| crystal | symmetry | case | method | remark | result | experimental value |
|---|---|---|---|---|---|---|
| hexagonal zirconium ruthenium silicide ZrRuSi | P$\bar{6}$2m, No. 189 | under +3.6% shear between [1$\bar{1}$00] and [0001] | DFT (r2SCAN) | - | reflectance at 589 nm 53.97 %; refractive index at 589 nm 4.265; extinction coefficient at 589 nm 3.056; refractive index at 193 nm 1.770; extinction coefficient at 193 nm 1.807 | - |
| monoclinic yttrium scandium indium nitride Y$_{6}$ScInN$_{8}$ | P2/m, No. 10 | - | optB88-vdW | doubtful: it includes the strain energy of another functional's geometry | formation energy -1.9 eV per atom | - |
| La2MnIr3As4 | P-4m2 | - | SOGGA | doubtful: it includes the strain energy of another functional's geometry | formation energy -0.8 eV per atom | - |
| tetragonal Pb$_{4}$SSe$_{3}$ | P4/mmm, No. 123 | - | DFT (PBEsol) | - | formation energy -0.5 eV per atom | - |
| 3R-MoS$_{2}$ | R3m, No. 160 | under +4.5% shear between [1$\bar{1}$00] and [0001] | rev-vdW-DF2 | doubtful | electron effective mass 0.65 electron masses | MoS2 (P63/mmc): electron mass = 0.85 m_e (approximate, electron-doped surface layer, density of order 1e13 cm-2, ARPES) |
| rhombohedral LuSiO | R$\bar{3}$m, No. 166 | - | DFT (r2SCAN) | - | formation energy -2.3 eV per atom | - |
| tetragonal TiSiSe | P4/nmm, No. 129 | - | PET-OMAD-S (machine-learned potential) | - | bulk modulus 117 GPa | - |
| tetragonal iron lead tantalum oxide FePb$_{2}$TaO$_{6}$ | I4/m, No. 87 | - | DFT (PBEsol) | not the ground state; doubtful: the gap is so narrow that the bands may be inverted | electron effective mass 0.87 electron masses | - |
| In5P3Sb2 | Imm2 | - | DFT (r2SCAN) | - | formation energy -0.3 eV per atom | - |
| α-NiMoO$_{4}$ | C2/m, No. 12 | +2.4% (001) biaxial strain | DFT (r2SCAN) | - | hole mass (harmonic mean over directions) 1.382 m_e; largest spin moment on one atom 1.673 μB; energy relative to the unstrained cell 8.420 meV/atom; mean in-plane stress, positive in tension 4.403 GPa | unstrained NiMoO4 (C2/m): ordered moment = 1.62 μB (for Ni, 1.5 K, neutron powder diffraction) |
| cubic calcium lead tin oxide CaPbSn$_{2}$O$_{6}$ | Fm$\bar{3}$m, No. 225 | - | DFT (PBEsol) | doubtful | hole mass (harmonic mean over directions) 1.162 m_e | - |
| cubic Pd$_{3}$In$_{7}$ intermetallic | Im$\bar{3}$m, No. 229 | -1.2% [001] uniaxial strain | DFT (r2SCAN) | - | energy relative to the unstrained cell 1.058 meV/atom; uniaxial stress, positive in tension -1.324 GPa | - |
| tetragonal niobium silicide Nb$_{3}$Si$_{2}$ | P4/mbm, No. 127 | - | DFT (PBEsol) | - | density of states within about 0.2 eV of the Fermi level 0.699 states/eV per atom; shear modulus (Hill average) 119.6 GPa; Young's modulus (Hill average) 300.6 GPa; elastic constant C11 364.4 GPa; elastic constant C12 141.2 GPa; elastic constant C13 135.8 GPa | - |
| tetragonal WCo$_{4}$ intermetallic | I4/m, No. 87 | - | HISS | - | density of states within about 0.2 eV of the Fermi level 0.225 states/eV per atom; spin polarisation near the Fermi level -49.01 %; largest spin moment on one atom 1.688 μB | - |
| alpha-PbO2-type SnO$_{2}$ | - | - | SCAN | doubtful | hole mass (harmonic mean over directions) 2.263 m_e | - |
| tetragonal calcium cobalt palladium germanide CaCoPdGe$_{2}$ | I$\bar{4}$m2, No. 119 | - | SCAN+rVV10 | doubtful: it includes the strain energy of another functional's geometry | formation energy -0.6 eV per atom | - |
| trigonal Sr$_{2}$CN$_{2}$H$_{2}$ | P$\bar{3}$m1, No. 164 | - | optB86b-vdW | - | hole mass (harmonic mean over directions) 1.352 m_e | - |
| rhombohedral magnesium gallium vanadium oxide Mg$_{2}$GaVO$_{6}$ | R3, No. 146 | - | DFT (r2SCAN) | - | formation energy -2.6 eV per atom | - |
| anti-rutile Ti$_{2}$N | - | -1.2% (100) biaxial strain | PET-OMAD-S (machine-learned potential) | - | volume 12 Å³ per atom | unstrained Ti2N (P42/mnm): volume = 12.37 Å³/atom (diffraction) |
| Zr2Ti2Ru3N7 | R3m | -1.5% biaxial strain in the (0001) plane | DFT (r2SCAN) | - | volume 10 Å³ per atom | - |
| monoclinic TiNbAl$_{6}$ intermetallic | C2/m, No. 12 | - | DFT (r2SCAN) | - | density of states within about 0.2 eV of the Fermi level 0.315 states/eV per atom | - |
| tetragonal potassium lead bromide K$_{2}$PbBr$_{6}$ | I4/m, No. 87 | - | DFT (PBEsol) | doubtful | mean electronic relative permittivity 5.551; long-wavelength refractive index (mean over directions) 2.356 | - |
| hexagonal titanium selenide TiSe$_{2}$ | P6$_{3}$mc, No. 186 | pressurized to 2 GPa | OFR2 | doubtful: the average over energy may be far from the value at the Fermi level itself, and can even change the other way | density of states within about 0.2 eV of the Fermi level 0.307 states/eV per atom | - |
| Y3ScO6 | R-3 | +1.5% biaxial strain in the (10-10) plane | DFT (r2SCAN) | - | electron effective mass 0.57 electron masses | - |